DFT results

We ran GW (G0W0@HSE06) on orthorhombic ordered Cs0.5Rb0.5Bi [P2_12_12_1, #19] (start: HSE06) and found that its calculated energy band gap is 1.0 eV. We ran Boltzmann equation in PET-MAD, on a structure that the potential relaxed and DFT didn't on Cs2PbCdS4 [C2/c] (temperature: 300) and found that its mean relative phonon linewidth at 300 K (BTE, machine-learning potential) is 8.78 %. When the (311) surface of Ta7Sb [F4132] is calculated with DFT (r2SCAN), the surface energy per unit area is 2.4 J/m². We ran r2SCANh on trigonal Pb4La4Ti7O24 [P3, #143] and found that its ΔH_f is -3.1 eV atom⁻¹. We ran PBEsol against the same mixture relaxed again on SrMg3Cd2 [P6/mmm] (compare: mixture) and found that its PBEsol decomposition energy ΔE_decomp (compound minus competing-phase mixture) is 5 meV per atom. We ran r2SCAN+rVV10 on hexagonal Ba3CaTe2S3 [P6_3/m, #176] and found that its ρ_calc is 4.79 g/cm^3, its energy above the convex hull of competing phases is 63 meV per atom and its energy of cohesion is 4.62 eV atom⁻¹. When orthorhombic CaNb2O4 [Pbcm, #57] is calculated with r2SCAN with independent particles and HSE06's gap, at long wavelengths, the long-wavelength birefringence in the independent-particle approximation is 0.845 and the n(0) (IPA) is 2.74. We ran DFT (r2SCAN) on MgZr2N3 [I41/amd] and found that its ρ_calc is 5.95 g/cm^3, its energy above the convex hull of competing phases is 3 meV per atom, its energy of cohesion is 6.32 eV atom⁻¹ and its density of states at the Fermi level is 0.17 per eV per atom. We ran DFT (r2SCAN) on SrMgZn2O4 [Cm] and found that its ρ_calc is 4.66 g/cm^3 and its energy of cohesion is 4.42 eV atom⁻¹. We ran TASK on rhombohedral AgCuIn2S4 [R3m, #160] and found that its excess of the minimum direct energy gap over E_g (DFT, TASK functional) is 0.33 eV. We ran r2SCAN+rVV10 on tetragonal PtTe4 [P4/m, #83] and found that its net magnetic moment μ is 0.0 μB per atom. When orthorhombic ZnTeO4 [Cmmm, #65] is calculated with DFT (r2SCAN), the ΔH_f is -1.2 eV atom⁻¹. When tetragonal ZnHf2S4 [P-4m2, #115] is calculated with DFT (r2SCAN), the volume is 20 Å^3/atom. We ran DFT (r2SCAN) on tetragonal GdMnNi2Sb2 [I-42d, #122] and found that its volume is 20 Å^3/atom. When YScO3 [R-3] (temperature: 300) is calculated with Boltzmann equation in PET-MAD, on a structure that the potential relaxed and DFT didn't, the coherence fraction κ_C/κ_L at 300 K (MLIP, BTE) is 5.00 %, the 4ph share of the total scattering rate of heat-carrying phonons at 300 K (phonon BTE with an ML potential) is 4.0 %, the phonon mean free path at 50% cumulative lattice thermal conductivity at 300 K (BTE, machine-learning potential) is 64.9 nm, the MLIP lattice thermal conductivity in the a direction at 300 K from the phonon BTE is 9.66 W m-1 K-1, the lattice thermal conductivity along the b axis at 300 K from the Boltzmann transport equation with a machine-learning potential is 9.66 W m-1 K-1 and the c-axis lattice thermal conductivity at 300 K from the Boltzmann transport equation with a machine-learned potential is 9.81 W m-1 K-1. In the lab, YScO3 (cubic sesquioxide, Ia-3) shows a thermal conductivity of 4.1 W/(m K) (single crystal, undoped). We ran r2SCAN+rVV10 on trigonal ZnAlAsSe [P3m1, #156] (temperature: 300) and found that its phonon thermal conductivity κ_ph in the direction where it is highest, from the Boltzmann equation with r2SCAN at 300 K is 18.72 W m-1 K-1, its mean κ_lat at 300 K with no phonon–isotope scattering (r2SCAN phonon BTE) is 16.35 W m-1 K-1, its four-phonon contribution to the total scattering rate of heat-carrying phonons at 300 K (BTE, r2SCAN) is 13.5 %, its phonon mean free path at which the normalized cumulative κ_L reaches 0.5 (BTE with r2SCAN, T = 300 K) is 88.0 nm, its κ_L along a at 300 K (BTE, r2SCAN) is 18.72 W m-1 K-1 and its κ_ph(300 K) parallel to b from the Peierls–Boltzmann equation at the r²SCAN level is 18.72 W m-1 K-1. We ran DFT (r2SCAN) on rhombohedral Zr6TiN6H2 [R-3m, #166] and found that its volume is 11 Å^3/atom. When double perovskite La2MgTiO6 is calculated with DFT (r2SCAN), the ΔH_f is -3.6 eV atom⁻¹. We ran DFT (r2SCAN) on LiPdBe2 [Fm-3m] and found that its shear modulus μ is 49 GPa and its modulus of elasticity in tension is 129 GPa. We ran BSE on r2SCAN on hexagonal Na2O2 [P6_3/mmc, #194] and found that its O K-edge XLD is 16.24 Mb and its E_CBM − E_peak for the first O K-edge XANES peak (BSE) is 4.7 eV. We ran DFT (r2SCAN) on a (01-12) slab of trigonal HfNb3C4 [P-3m1, #164] and found that its WF is 4.7 eV. We ran derived from AMSET without the carriers' screening of phonons (r2SCAN's bands fitted to HSE06's, with spin-orbit coupling), and from the phonons' Boltzmann equation (r2SCAN+rVV10) on orthorhombic ZrSn2Se4 [Pbam, #55] and found that its maximum p-type thermoelectric figure of merit at 600 K (κ_L scaled from 300 K) is 0.39. When rhombohedral CuAl3Se [R-3m, #166] is calculated with DFT (PBEsol), the ΔH_f is -0.3 eV atom⁻¹. We ran DFT (r2SCAN) on a (101) slab of tetragonal Cs4VSe4 [P-42_1c, #114] and found that its surface energy per unit area is 0.1 J/m². We ran DFT (r2SCAN) on orthorhombic LiMgGa10O16 [C222_1, #20] and found that its volume is 10 Å^3/atom. We ran DFT (r2SCAN) on Ba2TiO4 [P21/c] and found that its volume is 18 Å^3/atom. In the lab, it shows a volume of 17.65 Å³/atom (diffraction). We ran DFT (r2SCAN) on orthorhombic Bi2TiO5 [Cmc2_1, #36] and found that its high-frequency dielectric constant ε_∞ (r2SCAN) is 5.08. When NaInBi [P4/nmm] is calculated with r2SCAN+rVV10, the ρ_calc is 5.90 g/cm^3, the energy above the convex hull of competing phases is 80 meV per atom, the energy of cohesion is 2.32 eV atom⁻¹ and the density of states at the Fermi level is 0.32 per eV per atom. When cubic MoSCl [F-43m, #216] is calculated with QSGW with the vertex, the quasiparticle band gap from QSGW including vertex corrections is 2.00 eV and the E_g^dir (QSGW + vertex) is 2.00 eV. When tetragonal Sc2TiN3 [I4/mmm, #139] is calculated with DFT (r2SCAN), the net magnetic moment μ is 0.0 μB per atom. When the (110) surface of YIn11N12 [Cmc21] is calculated with r2SCAN+rVV10, the surface energy per unit area is 1.6 J/m². We ran hybrid DFT (HSE06) on rhombohedral ScAl(BO3)2 [R-3, #148] and found that its calculated energy band gap is 6.4 eV.